Simulation summary

crystal & space group & case & functional & remark & result & lab value \\
\hline
Mg$_{4}$Ta$_{2}$Ni$_{3}$Pd$_{3}$ & P4/mmm, no. 123 & - & r2SCAN+rVV10 & - & mean atomic volume 14.7 A^3/atom & - \\
ordered CuGaSe$_{0.5}$Te$_{1.5}$ & Cm, no. 8 & - & r2SCANh & - & calculated band gap 0.51 eV & - \\
Mn$_{2}$Ga$_{5}$ & P4/mbm, no. 127 & under biaxial strain of +2.4% in the (110) plane & DFT (r2SCAN) & - & total magnetic moment per atom 0.80 μ_B/atom & unstrained Mn2Ga5 (P4/mbm): saturation moment per atom = 0.3871 μB (magnetisation measurement) \\
TaWZr$_{2}$S$_{8}$ & P3m1, no. 156 & - & r2SCAN+D3(BJ) & - & crystal density 5.423 g/cm³; mean nearest-neighbor separation 2.503 angstrom; lattice parameter a 3.394 angstrom; lattice parameter c 24.67 angstrom; mean Zr-site bond distance (CN = 6) 2.535 angstrom & - \\
Ga3Se2 & R-3m & - & DFT-PBEsol & - & lowest optical phonon frequency at Γ (imaginary shown as negative) 80.84 cm^-1 & - \\
AgCo$_{2}$Sn$_{4}$ & R$\bar{3}$m, no. 166 & - & PET-OMat-S (machine-learned potential) & - & bulk modulus 81 GPa & - \\
Ru$_{2}$PdNi$_{3}$GeSi$_{2}$ & Ama2, no. 40 & - & PET-OMat-S (machine-learned potential) & - & isotropic aggregate V$_{S}$ 2.914 km s⁻¹; elastic Debye temperature θ$_{D}$ 417.7 K & - \\
CuAlOSe & P4/nmm & at 0.5 GPa & r2SCAN+rVV10 & - & mean density of states in a window of roughly ±0.2 eV centred on E$_{F}$ 0.199 states/eV per atom & - \\
cinnabar-type HgO & - & under biaxial strain of +1.5% in the (10$\bar{1}$0) plane & r2SCAN+D3(BJ) & - & electron effective mass 2.00 m0 & - \\
ordered BeMg$_{2.5}$Zn$_{0.5}$S$_{4}$ & C2, no. 5 & - & GLLB-SC & - & calculated lowest direct band-gap energy E$_{dir}$ 5.936 eV & - \\
ordered Mg$_{0.25}$Zn$_{0.75}$WS$_{4}$ & C2, no. 5 & - & PET-MAD-S 1.6 (machine-learned potential) & - & Hill shear modulus 12.98 GPa; modulus of elasticity (Hill average) 33.37 GPa; Voigt-Reuss-Hill Poisson ratio ν$_{VRH}$ 0.285; longitudinal sound velocity v$_{l}$ (polycrystalline) 3.034 km s⁻¹; isotropic aggregate V$_{S}$ 1.663 km s⁻¹; elastic Debye temperature θ$_{D}$ 198.1 K & - \\
LaFCl$_{2}$ & P6$_{3}$/mmc, no. 194 & - & HSE06+D3 & - & crystal density 3.887 g/cm³; mean nearest-neighbor separation 2.692 angstrom; lattice parameter a 4.157 angstrom; lattice parameter c 13.06 angstrom; mean Cl-site bond distance (CN = 6) 2.983 angstrom & - \\
CH4N2S & P21212 & at 0.5 GPa & M06-SX & doubtful & hole effective mass m$_{h}$* harmonically averaged over directions 1.390 m0 & - \\
delta-NbNi$_{3}$ & - & -2% uniaxial deformation along [100] & hybrid DFT (HSE06) & - & mean atomic volume 11.8 A^3/atom & unstrained NbNi3 (Pmmn): volume = 12.44 Å³/atom (diffraction) \\
CuAg$_{6}$Sb$_{2}$ & P$\bar{6}$2m, no. 189 & - & PET-OMat-S (machine-learned potential) & without LO-TO splitting & highest Γ-point phonon frequency 199 cm^-1 & - \\
ordered Hg$_{0.25}$Zn$_{0.75}$S$_{0.25}$Te$_{0.75}$ & R3m, no. 160 & under biaxial strain of -0.75% in the (0001) plane & Stillinger-Weber (force field) & - & mean atomic volume 26.9 A^3/atom & - \\